compound & symmetry & system & expt. & functional & remark & result \\
\hline
orthorhombic LaGaO$_{3}$ & #62 & - & band gap = 4.4 eV & HISS & - & theoretical minimum direct band gap 6.503 eV \\
NaCaAt3 & P63/mmc & at 3 GPa & - & HSE & - & theoretical minimum direct band gap 2.299 eV \\
In$_{5}$GaP$_{4}$Sb$_{2}$ & #21 & +1% axial strain along [010] at fixed cross-section & - & HSE & - & theoretical minimum direct band gap 0.596 eV; E$_{strained}$ − E$_{unstrained}$ 0.767 meV atom⁻¹; axial stress under uniaxial loading (tensile positive) 0.886 GPa \\
In$_{4}$Ga$_{2}$P$_{3}$As$_{3}$ & #156 & pressurized to 3 GPa & - & HSE & - & theoretical minimum direct band gap 0.969 eV \\
BeAg2GeS4 & I-4 & +1.12% shear strain between [110] and [001] & - & HSE & - & theoretical minimum direct band gap 2.698 eV \\
SrPbSb$_{2}$O$_{4}$Cl$_{2}$ & #38 & - & - & GW (G0W0@r²SCAN) & - & theoretical minimum direct band gap 4.128 eV \\
CuPt-ordered InAlP$_{2}$ & #160 & - & Al0.5In0.5P (alloy, F-43m): smallest direct gap = 2.69 eV (film, 5 K) & HSE & - & theoretical minimum direct band gap 2.464 eV \\
stannite-type Cu$_{2}$HgSnS$_{4}$ & - & - & band gap = 0.9 eV (powder, diffuse reflectance) & HSE & - & theoretical minimum direct band gap 0.742 eV \\
BiHBr$_{2}$ & #194 & lattice fixed to that of YHBr$_{2}$ & - & MS-PBEl & - & theoretical minimum direct band gap 1.174 eV \\
SrMg2TeO6 & R-3 & at 10 GPa & - & GW (G0W0@HSE06) & - & theoretical minimum direct band gap 7.348 eV \\
Mg$_{2}$ZnCdTe$_{4}$ & #6 & (001) biaxial strain, ε = +1.2% & - & B1WC & - & theoretical minimum direct band gap 2.252 eV \\
RbLiCd$_{3}$O$_{4}$ & #8 & +0.5% axial strain in the [010] direction & - & DD-r²SCANH & - & theoretical minimum direct band gap 2.872 eV \\
Sr2Bi2O7 & Imma & - & - & MS1 & - & theoretical minimum direct band gap 1.019 eV \\
CsLiSe & #129 & - & - & DFT-LDA & - & theoretical minimum direct band gap 2.147 eV \\
RbAgS & #194 & - & - & r²SCAN0 & - & theoretical minimum direct band gap 2.260 eV \\
Zr$_{2}$TiS$_{3}$H$_{3}$I$_{3}$ & #8 & - & - & HSE06+D3(BJ) & - & theoretical minimum direct band gap 2.257 eV; harmonic mean of the directional hole effective masses 1.372 mₑ; arithmetic mean of the Voigt and Reuss shear moduli 36.09 GPa; Young's modulus (Voigt–Reuss–Hill average) 89.09 GPa; ν$_{H}$ 0.234 \\
Mg$_{3}$N$_{2}$ & #194 & (0001) biaxial strain, ε = -1.5% & unstrained Mg3N2 (Ia-3): band gap = 2.8 eV & HSE12 & - & theoretical minimum direct band gap 3.017 eV; E$_{strained}$ − E$_{unstrained}$ 5.497 meV atom⁻¹; average in-plane stress (tensile positive) -4.888 GPa \\
NbS$_{2}$F$_{2}$ & #2 & - & - & DD-RSH-CAM & - & theoretical minimum direct band gap 3.626 eV \\
hexagonal LiO & - & - & optical gap = 3.0 eV (powder, 295 K, UV/Vis diffuse reflectance) & PBE0 & - & theoretical minimum direct band gap 5.125 eV \\
Si$_{4}$Ge$_{3}$Sn & #8 & (001) biaxial strain, ε = -2% & - & HSE & doubtful & theoretical minimum direct band gap 0.819 eV \\
ZrSn$_{2}$S$_{2}$Se$_{4}$ & #12 & - & - & vdW-DF3-opt1 & doubtful: the gap is so narrow that the bands may be crossed or inverted & theoretical minimum direct band gap 0.362 eV \\
Zn$_{4}$O$_{3}$S & #121 & pressurized to 12 GPa & - & r²SCAN+D3(BJ) & - & theoretical minimum direct band gap 1.486 eV \\
CuScO2 & Pna21 & - & CuScO2 (3-layer polytype, R-3m): optical gap = 3.88 eV (powder, UV-vis absorption spectra) & B1WC & - & theoretical minimum direct band gap 2.640 eV \\
HfSnO4 & Cmmm & at 5 GPa & - & HSE & - & theoretical minimum direct band gap 4.349 eV \\
ZnTe & - & under +0.75% shear between [110] and [001] & unstrained ZnTe (cubic, F-43m): band gap = 2.26 eV (300 K) & r²SCAN & - & theoretical minimum direct band gap 1.772 eV \\
CsMg2Cd2Bi3 & P4mm & - & - & M05-2X & - & theoretical minimum direct band gap 2.832 eV \\
BaSe & R3m & - & BaSe (NaCl structure, Fm-3m): smallest direct gap = 3.66 eV (2 K, at X) & MS2 & - & theoretical minimum direct band gap 2.622 eV \\
Lu2Zn2AsSbO2 & P4mm & - & - & GGA-PBEsol & - & theoretical minimum direct band gap 0.538 eV \\
β-GaS & #194 & - & smallest direct gap = 3.1 eV (hexagonal layered) & r²SCAN+D4 & - & theoretical minimum direct band gap 2.222 eV \\
LuGaSe$_{2}$ & #166 & - & - & r²SCAN50 & - & theoretical minimum direct band gap 3.991 eV \\
ZrRu$_{2}$Si & #225 & pressurized to 3 GPa & - & r²SCAN & - & theoretical minimum direct band gap 0.518 eV \\
BiVO4 & I41/a & on the lattice of InVO4 & - & CAM-B3LYP & - & theoretical minimum direct band gap 5.804 eV \\